DFT results

| formula | space group | method | atomic volume [Å³ per atom] | experimental value |
|---|---|---|---|---|
| LaRuGe | P21/c | r2SCAN | 21.7 | - |
| HN71W4 | P1, no. 1 | HSE06+D3 | 15.1 | - |
| IrO3Sc | R-3, no. 148 | r2SCAN | 11.3 | - |
| Mg7Mo16O56Ru | P1, no. 1 | HSE06 | 16.1 | - |
| alpha-S3Tb2 | - | HSE06 | 21.7 | - |
| Ca7Mg2N6 | C2/m | r2SCAN+U | 15.6 | - |
| Ag3Fe3Ga2Se8 | P-4, no. 81 | r2SCAN | 24.1 | - |
| CaO5Si2 | Pnma, no. 62 | r2SCAN+rVV10 | 12.6 | CaO5Si2 (C2/c): volume 10.00 Å³/atom (diffraction) |
| B4BeCr4 | C2/m, no. 12 | r2SCAN | 8.2 | - |
| O4SiZn2 | R-3, no. 148 | r2SCAN | 12.4 | volume 12.52 Å³/atom (diffraction) |
| Ga2S3 | I-42d, no. 122 | r2SCAN | 21.5 | Ga2S3 (Cc): volume 21.34 Å³/atom (294 K, diffraction) |
| Re3Ir | P63/mmc | r2SCAN | 14.5 | - |
| CsHf6Se2Te2 | P4mm, no. 99 | r2SCAN+rVV10 | 27.4 | - |
| O13V6 | C2/m, no. 12 | r2SCAN | 11.4 | volume 11.49 Å³/atom (diffraction) |
| La4PtCu2Si3HCl | R3m | r2SCAN | 21.3 | - |
| Fe2Pr3Sb6 | P2/c, no. 13 | r2SCAN | 26.7 | - |
| AcCu3 | Pnma, no. 62 | r2SCAN+rVV10 | 18.4 | - |
| C16MnNb15 | Im-3m, no. 229 | r2SCAN | 11.2 | - |
| S33Ta16 | R3m, no. 160 | r2SCAN+rVV10 | 20.4 | - |
| CoWN2 | P63/mmc | r2SCAN | 9.7 | - |
| CdCu2O4 | Fddd, no. 70 | r2SCAN | 11.9 | - |
| Cl6PtTi | Fdd2, no. 43 | r2SCAN+U | 29.1 | - |
| Li29Mg2O(CN2)15(NH2) | Cm, no. 8 | r2SCAN | 11.8 | - |
| KNbTe2 | P63/mmc, no. 194 | r2SCAN | 28.4 | - |